Q: What does PBEsol+D3(BJ) give for RbKLi$_2$Se$_2$ in P4mm, #99 (+3% equibiaxial strain in (110))?
A: The calculated E$_{gap}$ is 2.46 eV.

Q: What does r²SCAN give for Mg3VRh4 in R-3m?
A: The formation energy from the elements is -0.54 eV per atom.

Task: estimate the LDA result for Hf$_2$TiInC in P4/mmm, #123.
Answer: density of electronic states g(E) within roughly 0.2 eV on either side of the Fermi level 0.654 states/eV per atom

Q: What does PBEsol give for Be$_2$Cd$_2$ZnHgS$_6$ in Cm, #8 (remark: doubtful)?
A: The static relative permittivity is 10.8.

Task: estimate the r²SCAN result for Co4PtAl5 in P4/mmm (+2.25% shear strain between [110] and [001]).
Answer: density of electronic states g(E) within roughly 0.2 eV on either side of the Fermi level 0.289 states/eV per atom, strain energy E$_s$ 2.411 meV/atom and tangential stress 2.940 GPa

Q: What does HSE06 give for MgYPt$_2$ in P4/mmm, #123 (remark: without LO-TO splitting)?
A: The highest-frequency Γ mode without LO–TO splitting is 329 1/cm.

Q: What does r²SCAN give for A15 V$_3$Ga in Pm$\bar{3}$n, #223?
A: The D$_{calc}$ is 6.881 g/cm³, the ⟨d$_{NN}$⟩ is 2.447 Å, the unit-cell edge length a is 4.754 Å and the ⟨d$_{NN}$⟩ (V site, 14-fold coordination) is 2.762 Å.
Experiment gives it a density of 6.64 g/cm³ (x-ray lattice parameters) and a = 4.819 Å (A15).

Task: estimate the PBEsol result for Sr$_4$Ta$_2$O$_9$ in P6$_3$/m, #176.
Answer: lowest Γ-point phonon frequency excluding acoustic modes (imaginary reported as negative) 31.40 1/cm

Task: estimate the LDA result for 1T-VTe$_2$ (-4.5% equibiaxial strain in (0001)).
Answer: volume 23.4 Å³ per atom
Experimentally, unstrained VTe2 (C2/m) has a volume of 24.47 Å³/atom (diffraction).

Q: What does optB88-vdW give for Ga2NP in R3m (+2% uniaxial strain along [1-100], other dimensions held)?
A: The density of electronic states g(E) within roughly 0.2 eV on either side of the Fermi level is 0.077 states/eV per atom.

Q: What does r2SCAN-L give for wurtzite MgSe in P6$_3$mc, #186 ((11$\bar{2}$0) plane strained biaxially by +3.6%, remaining dimensions unchanged)?
A: The strain energy E$_s$ is 22.41 meV/atom and the mean in-plane normal stress in the tension-positive convention is 3.614 GPa.

Task: estimate the LDA+SOC result for hexagonal YKPo2 in P6_3/mmc, #194 (remark: doubtful: it includes the strain energy of another functional's geometry).
Answer: formation energy from the elements -1.02 eV per atom

Q: What does rVV10 give for TiAlTa$_2$C$_4$ in P2/m, #10?
A: The volume is 10.8 Å³ per atom.

Task: estimate the HISS+SOC result for WAl$_4$ in I4/m, #87.
Answer: density of electronic states g(E) within roughly 0.2 eV on either side of the Fermi level 0.343 states/eV per atom

Q: What does PBEsol give for BaRh$_2$In in R$\bar{3}$m, #166 (remark: without LO-TO splitting)?
A: The highest-frequency Γ mode without LO–TO splitting is 214 1/cm.

Q: What does SG4 give for SrPbF$_6$ in R$\bar{3}$, #148 (remark: without LO-TO splitting)?
A: The highest-frequency Γ mode without LO–TO splitting is 535 1/cm.

Q: What does PET-MAD-S 1.6 (machine-learned potential) give for SrAu2Si2 in I4/mmm (remark: without LO-TO splitting)?
A: The highest-frequency Γ mode without LO–TO splitting is 395 1/cm.

Q: What does r²SCAN give for InAlZnO4 in R3m?
A: The D$_{calc}$ is 5.737 g/cm³, the ⟨d$_{NN}$⟩ is 1.946 Å, the unit-cell edge length a is 3.257 Å, the lattice constant c is 25.64 Å and the ⟨d$_{NN}$⟩ (Al site, 5-fold coordination) is 1.879 Å.

Task: estimate the PBEsol result for RuIr$_3$ in Fmmm, #69.
Answer: unit-cell edge length a 5.389 Å, lattice parameter b 5.391 Å, lattice constant c 7.633 Å, D$_{calc}$ 20.30 g/cm³, ⟨d$_{NN}$⟩ 2.695 Å and mean Ru–neighbor distance (12 nearest neighbors) 2.696 Å

Task: estimate the TM result for CaSc$_2$Pd$_3$ in P4/mmm, #123 (lattice parameters set to CaSc$_2$Ni$_3$ values).
Answer: density of electronic states g(E) within roughly 0.2 eV on either side of the Fermi level 0.552 states/eV per atom

Q: What does PBEsol+SOC give for Sn2GeSi9 in P3m1 (+2.4% uniaxial strain along [0001], other dimensions held)?
A: The calculated E$_{gap}$ is 0.00 eV.

Q: What does BEEF-vdW give for Si6CSn2Ge3 in C2 (+1.6% biaxial strain in the (001) plane)?
A: The strain energy E$_s$ is 5.041 meV/atom and the mean in-plane normal stress in the tension-positive convention is 2.366 GPa.

Task: estimate the HISS result for ScRhPt2 in P4/mmm, #123 (-2% uniaxial strain along [100]).
Answer: lowest Γ-point phonon frequency excluding acoustic modes (imaginary reported as negative) 125.6 1/cm

Q: What does HSE06 give for MgZnGaAl$_2$ in I4mm, #107?
A: The density of electronic states g(E) within roughly 0.2 eV on either side of the Fermi level is 0.201 states/eV per atom.